First-principles data

At the GW (G0W0@r2SCAN) level, Al6PAs2Sb3 in P1 (on the lattice of Ga6PAs2Sb3) shows a calculated Eg of 1.48 eV. According to HSE06 hybrid DFT, tetragonal TiMoPt4Ag2 in P-4m2 has a calculated Eg of 0.00 eV. According to HSE06 hybrid DFT, tetragonal LiLuCl4 in I41/a has a calculated Eg of 6.24 eV. According to HSE06 hybrid DFT, tetragonal Ir2PtCu in P4/mmm has a calculated Eg of 0.00 eV. At the rev-vdW-DF2+SOC level, MnI3 in P63/mcm (spins parallel) shows a calculated Eg of 0.00 eV. At the r2SCAN+rVV10 level, tetragonal BeCdSnO4 in I-4 shows a calculated Eg of 2.12 eV. At the SCAN0 level, rhombohedral Rh4Sb4SeS3 in R3 ((0001)-plane biaxial strain: -1.5%) shows a calculated Eg of 2.32 eV. According to revTPSS, trigonal NaTiS2 (sodium titanium disulfide) in P-3m1 (at 15 GPa) has a calculated Eg of 0.00 eV. At the LAK level, orthorhombic Sc2Hf6AsP3 in Amm2 shows a calculated Eg of 0.00 eV. According to r2SCAN meta-GGA, Cu2SiSe3 in Cc (+1.5% biaxial strain in the (100) plane) has a calculated Eg of 0.58 eV. According to HSE06+D3, monoclinic HfZrSeO5 in Pm ([010] axis strained by -1.5%, remaining dimensions unchanged) has a calculated Eg of 1.79 eV. At the vdW-DF level, rhombohedral Cd2Zn3S3Se2 in R-3m shows a calculated Eg of 0.00 eV. At the r2SCAN+D3(BJ) level, monoclinic Te2AsPCl2 in Cm shows a calculated Eg of 0.89 eV. Measurements on MnB2 (P6/mmm) find a band gap of 0 eV (a metal, no gap). At the r2SCAN meta-GGA level, orthorhombic MnB2 (manganese diboride) in Pmmn shows a calculated Eg of 0.00 eV. According to HSE06 hybrid DFT, triclinic ZnAuAg3 in P1 has a calculated Eg of 0.00 eV. According to GGA-PBEsol, orthorhombic Au8In2SnPbSb4 in Cmmm (+1.5% shear deformation between [100] and [010]) has a calculated Eg of 0.00 eV. According to TPSSh, monoclinic In3GaS4 in Cm ((100)-plane biaxial strain: +1%) has a calculated Eg of 1.38 eV. As measured, WSSe (R3m) has an optical gap of 1.84 eV (film, 1 layer, photoluminescence band centre). According to HSE06+D3, trigonal WSSe in P3m1 (+1.5% (0001) biaxial strain, out-of-plane dimension fixed) has a calculated Eg of 0.82 eV. At the HSE06 hybrid DFT level, hexagonal PtNi3Si2 in P-6m2 shows a calculated Eg of 0.00 eV. Measurements on unstrained CaMoO4 (I41/a) find a band gap of 4.76 eV (single crystal, optical absorption edge). At the GGA-PBEsol level, scheelite-type calcium molybdate in I41/a (+4.5% shear deformation between [110] and [001]) shows a calculated Eg of 3.35 eV. At the HSE06 hybrid DFT level, BiNi2GaO6 in R3 (-3.6% biaxial strain in the (11-20) plane) shows a calculated Eg of 1.02 eV. At the DD-r2SCANH level, cubic Ba2MgSeO6 in Fm-3m ((001)-plane biaxial strain: +2.4%) shows a calculated Eg of 3.23 eV. At the r2SCAN+rVV10 level, orthorhombic TaWRhNi5 in Amm2 shows a calculated Eg of 0.00 eV. According to HISS, orthorhombic NiSeO4 (nickel selenate) in Cmcm (remark: not the ground state) has a calculated Eg of 5.62 eV. According to r2SCAN meta-GGA, VWGe4 in C2/m (-2.4% biaxial strain in the (100) plane) has a calculated Eg of 0.00 eV. When Al2Se3 (wurtzite, P63mc) is measured, the band gap is 3.1 eV (298 K). At the GW (G0W0@r2SCAN) level, orthorhombic Al2Se3 (aluminium selenide) in Pna21 shows a calculated Eg of 2.08 eV. When AgSbS2 (miargyrite, monoclinic, Cc) is measured, the band gap is 1.72 eV (powder, diffuse reflectance spectroscopy). According to GW (G0W0@PBE), orthorhombic AgSbS2 (silver antimony sulfide) in Pnma has a calculated Eg of 1.90 eV. Experiment gives Ta2PdS6 (C2/m) a band gap of 0.82 eV (nanostructure, 3 layers). At the HSE06+D3(BJ) level, monoclinic Ta2PdS6 in C2/m ((001)-plane biaxial strain: +0.75%) (remark: doubtful) shows a calculated Eg of 0.48 eV. At the HSE06 hybrid DFT level, Ti3TaC3 in Cmcm (+1.6% biaxial strain in the (010) plane) shows a calculated Eg of 0.00 eV. When unstrained RhSn2 (C16, I4/mcm) is measured, the band gap is 0 eV (a metal, no gap). According to GGA-PBEsol, orthorhombic RhSn2 in Cmce (under uniaxial strain of +1% in the [100] direction) has a calculated Eg of 0.00 eV. According to HSE06+D3, monoclinic C12H8O2S in C2/c (at 1.5 GPa) has a calculated Eg of 3.65 eV. At the GGA-PBEsol level, hexagonal FeWP2 in P63/mmc shows a calculated Eg of 0.00 eV.